First-principles data

With DFT-r2SCAN, we obtain for ordered In0.5Al0.5N in I-42d, #122 a mean atomic volume of 12.7 A^3/atom.
Calculations on PdNi3Ge2Si2 in Pm, #6 with DFT-PBE yield a mean atomic volume of 13.7 A^3/atom.
With MACE-MPA-0 (machine-learned potential), we obtain for InTe in I4/mcm, #140 a mean atomic volume of 33.9 A^3/atom. In experiments on InTe (Fm-3m), the volume is 29.22 Å³/atom (diffraction).
With DFT-PBE, we obtain for TaNb3C2N2 in R-3m, #166 (-0.8% biaxial strain in the (0001) plane) a mean atomic volume of 10.9 A^3/atom.